Computed values

w-BN by GGA-PBE → volume 6.0 Å³/atom; vs experiment: BN (F-43m): volume = 5.91 Å³/atom (diffraction)
ZrTi$_{3}$Li$_{4}$ (I4mm, No. 107) by GGA-PBEsol → density of states within about 0.4 eV of the Fermi level 0.797 states/eV per atom, energy of mixing from ZrLi and TiLi in the P4/nmm structure 16.26 meV/atom
In$_{2}$Ga$_{3}$As$_{5}$(010) surface (Cm, No. 8), 8.2 Å thin film by r²SCAN → mean distance to the nearest neighbour 2.477 Å, distance between the film's outermost nuclei 6.919 Å, shortest distance between two atoms 2.418 Å
Ga$_{2}$AlSb$_{3}$ (P3m1, No. 156) by GGA-PBEsol → calculated gap between filled and empty levels 0.064 eV
SiGe3O8 (P3m1) by SevenNet-0 (machine-learned potential) → formation energy -1.86 eV/atom
InGaAlAs$_{3}$(100) surface (Imm2, No. 44), 6.2 Å thin film by GGA-PBEsol → electron affinity 4.88 eV
VNiSi(110) surface (F$\bar{4}$3m, No. 216), 5.8 Å thin film by GGA-PBE → mean distance to the nearest neighbour 2.317 Å, distance between the film's outermost nuclei 3.963 Å, shortest distance between two atoms 2.287 Å
ZrTi$_{2}$N$_{3}$ (I4/mmm, No. 139), neutral H at an interstitial site, calculated in a cell of 30 atoms by GGA-PBEsol → largest shift of a host atom 0.148 Å
HgZnSSe(11$\bar{2}$0) surface (P3m1, No. 156), 6.0 Å thin film by HSE → electron affinity 3.79 eV
In5PAs2Sb2 (R3m), (11-20) surface, 4.5 Å film by GGA-PBE → electron affinity 3.70 eV
NaZnAs(100) surface (P4/nmm, No. 129), 10.3 Å thin film by PET-OMAD-S+D3(BJ) (machine-learned potential) → surface energy 0.93 J/m2
RhCo (C2/m, No. 12) by SevenNet-0 (machine-learned potential) → lowest optical phonon at the zone centre (negative if imaginary) 76.22 cm⁻¹